DFT results

Hf6S6Te5Se (P31m, #157) / PBE+D3(BJ) / cell volume per atom 25 A^3/atom
chalcopyrite CdGeP2 (I-42d) / PET-MAD-S 1.6 (machine-learned potential) / cell volume per atom 22 A^3/atom; vs measured: volume 22.15 Å³/atom (diffraction)
SnSi2Ge3 (Imm2, #44) / SevenNet-l3i5 (machine-learned potential) / cell volume per atom 24 A^3/atom
HfSiC2 (P3m1) / PET-MAD-S 1.6+D3(BJ) (machine-learned potential) / cell volume per atom 13 A^3/atom
paraelectric LiNbO3 (R-3c) / MACE-MPA-0 (machine-learned potential) / cell volume per atom 11 A^3/atom; vs measured: volume 10.29 Å³/atom (diffraction)
AgCuAl2O4 (P-6m2, #187) / PBE / cell volume per atom 11 A^3/atom
fct CoPt / MEAM (force field) / cell volume per atom 14 A^3/atom; vs measured: volume 13.34 Å³/atom (diffraction)
GaB5As6 (Cm, #8) / PBE / cell volume per atom 15 A^3/atom
orthorhombic arsenic / rev-vdW-DF2 / cell volume per atom 23 A^3/atom; vs measured: volume 22.43 Å³/atom (diffraction)
ordered LiCl0.5Br0.5 (P3m1, #156) / PET-MAD-S 1.6 (machine-learned potential) / cell volume per atom 23 A^3/atom
CaPbHf2O6 (Pmm2, #25) / MACE-MPA-0 (machine-learned potential) / cell volume per atom 14 A^3/atom
GaInO3 (R-3, #148) / PBEsol / cell volume per atom 11 A^3/atom; vs measured: GaInO3 (P63/mmc): volume 11.42 Å³/atom (diffraction)
PtSeTe (P3m1, #156) / PBEsol / cell volume per atom 22 A^3/atom
L11 NiCu / EAM (force field) / cell volume per atom 11 A^3/atom
ordered Al0.25Ga0.75N (P1, #1) / PBEsol (remark: doubtful: it relaxed to a cell whose proportions differ from the given one's by over 8%) / cell volume per atom 11 A^3/atom
PbGe2Si3C3Sn3 (Cm, #8) / r²SCAN / cell volume per atom 20 A^3/atom